Simulation summary

orthorhombic Ta$_3$CN$_2$ [Amm2], (010) biaxial strain, ε = +1%; DFT-PBEsol; lattice parameter a 2.940 Å; lattice parameter b 9.092 Å; c lattice constant 5.223 Å; mass per unit volume 13.86 g/cm^3; avg. NN distance r$_{NN}$ 2.093 Å; minimum first-shell distance around N 2.036 Å
GeBi2Se4 [R-3m]; DFT (LDA) (remark: without LO-TO splitting); highest phonon wavenumber at q = 0 (without LO–TO splitting) 201 cm^-1
orthorhombic InAuPdPt [Pmm2], (001) biaxial strain, ε = -1%; DFT-PBE; maximum distance from Pd to its first-shell neighbors 3.051 Å; strain along the (001) plane normal 1.174 %
trigonal Zn$_5$MgO$_6$ [P3m1], (0001) biaxial strain, ε = +1%; rigid-ion Morse (force field); ΔE vs. the undeformed cell 1.204 meV per atom; mean in-plane stress (negative in compression) 1.611 GPa
orthorhombic ScTaO$_4$ (scandium tantalate) [Cmc2$_1$]; DFT (LDA) (remark: doubtful); harmonic mean of the directional hole effective masses 1.960 m_0
AgGaTi2O6 [P4/mmm]; DFT-PBEsol; computed band gap 0.0 eV
monoclinic TiTa$_5$C$_6$ [C2/m], (001) biaxial strain, ε = -1.5%; PET-MAD-S 1.6 (machine-learned potential); mean atomic volume 11 Å³ per atom
cubic AgNi$_4$Er [F$\bar{4}$3m], (001) biaxial strain, ε = -1.5%; DFT-r2SCAN (remark: doubtful: the run may have ended in a false, metastable or unconverged electronic or spin state); D(E) averaged from about 0.2 eV below to about 0.2 eV above E$_F$ 1.433 states/eV per atom; spin polarization around the Fermi energy -78.03 %; maximum local spin moment 2.713 Bohr magnetons; ΔE vs. the undeformed cell 98.56 meV per atom; mean in-plane stress (negative in compression) -4.150 GPa
RuV2WO10 [Pmn21]; PET-OMat-S (machine-learned potential) (remark: without LO-TO splitting); highest phonon wavenumber at q = 0 (without LO–TO splitting) 967 cm^-1
tetragonal Ni$_3$Fe$_2$ [I4/mmm]; PET-OMat-S (machine-learned potential); mean atomic volume 11 Å³ per atom
tetragonal Au$_3$PTe$_4$ [I$\bar{4}$2m]; PET-OMat-S (machine-learned potential); mean atomic volume 30 Å³ per atom
HfSSe, 2D sheet; DFT-PBEsol; computed band gap 0.7 eV
breathing pyrochlore Cr$_4$GaCuS$_8$; rSCAN; magnetic moment per atom 0.9 Bohr magnetons per atom
rhombohedral Nb$_2$LiNaO$_6$ [R3], -1.6% [0001] uniaxial strain; DFT-PBEsol; electron band mass 1.21 m_0
LiMn4O8 [R-3m], -1% uniaxial strain along [0001]; DFT-PBEsol; magnetic moment per atom 0.8 Bohr magnetons per atom
cubic RuSi$_2$ [Fm$\bar{3}$m], lattice parameters set to CoSi$_2$ values; DFT-PBEsol; softest optical mode frequency at q = 0 (negative if unstable) 389.8 cm^-1
SnGe2SiO8 [P-1], -1% biaxial strain in the (001) plane; DFT-PBEsol; ΔE vs. the undeformed cell 2.507 meV per atom; mean in-plane stress (negative in compression) -4.239 GPa
hexagonal Rb$_4$PBr [P$\bar{6}$m2], lattice parameters set to Rb$_4$PCl values; DFT (LDA); computed band gap 0.0 eV
orthorhombic TiTaSi$_2$ [Cmmm], (010) biaxial strain, ε = +0.8%; DFT (LDA) (remark: without LO-TO splitting); highest phonon wavenumber at q = 0 (without LO–TO splitting) 372 cm^-1
3R-tungsten disulfide, +2.4% [1$\bar{1}$00]/[0001] shear strain; GFN1-xTB (tight binding) (remark: without LO-TO splitting); highest phonon wavenumber at q = 0 (without LO–TO splitting) 445 cm^-1 [expt.: unstrained WS2 (P63/mmc): highest zone-centre phonon 438.3 cm⁻¹ (powder, 300 K, infrared reflectance)]
trigonal VBr$_2$ (vanadium(II) bromide) [P$\bar{3}$m1]; PBE+U (remark: not the ground state); maximum local spin moment 2.645 Bohr magnetons
TiNiSb [F-43m]; DFT-PBEsol; mean atomic volume 17 Å³ per atom [expt.: volume 16.87 Å³/atom (diffraction)]
B1 titanium carbide; DFT-PBE; mean atomic volume 10 Å³ per atom [expt.: volume 10.13 Å³/atom (diffraction)]
trigonal Mo$_2$WTaN$_4$ [P3m1], -1% [0001] uniaxial strain; DFT-PBEsol; average lateral strain 0.249 %
Ga4Al3As7 [R3m], R3m order with 29% unlike pairs; LAK; computed smallest direct gap 1.744 eV
trigonal Ga$_2$SeS [P$\bar{3}$m1], ordered P$\bar{3}$m1 structure with 17% unlike-atom pairs; DFT (LDA) (remark: doubtful: it includes the strain energy of another functional's geometry); energy relative to the ordered P$\bar{6}$m2 structure -0.144 meV per atom
orthorhombic Ag$_7$Au [Pmm2]; DFT-PBEsol; mean atomic volume 17 Å³ per atom
HgSnSe$_2$, 2D sheet; DFT (LDA) (remark: doubtful); E$_{vac}$ − E$_{CBM}$ 4.3 eV
hexagonal MoSSe [P$\bar{6}$m2], -1.5% strain along the [11$\bar{2}$0] axis, no transverse cell relaxation; MACE-MPA-0+D3(BJ) (machine-learned potential); ΔE vs. the undeformed cell 3.277 meV per atom; σ (uniaxial, tension positive) -3.782 GPa
orthorhombic LiMnPO$_4$ (lithium manganese phosphate) [Fdd2]; DFT-PBE (remark: not the ground state); mean atomic volume 11 Å³ per atom [expt.: LiMnPO4 (Pnma): volume 10.81 Å³/atom (diffraction)]
NaCl-type yttrium monoselenide, at 4 GPa; PET-OMAD-S (machine-learned potential); mean atomic volume 22 Å³ per atom [expt.: YSe (Fm-3m) at ambient pressure: volume 23.76 Å³/atom (diffraction)]
CsRbZrF6 [P3m1]; DFT-PBE; mean atomic volume 20 Å³ per atom